BEEF-vdW gives lithium cesium chloride (Li2CsCl3) [Immm] a calculated Eg of 5.54 eV. PBEsol gives wurtzite HgTe [P63mc] a calculated Eg of 0.00 eV. Experimentally, HgTe (F-43m) has a band gap of 0 eV (a semimetal, at an unstated temperature). evGW0@r2SCAN predicts that copper(I) tetrathiophosphate (Cu3PS4) [I-42m] has a calculated Eg of 1.84 eV. BEEF-vdW predicts that Heusler AlRu2Ta has a calculated Eg of 0.00 eV.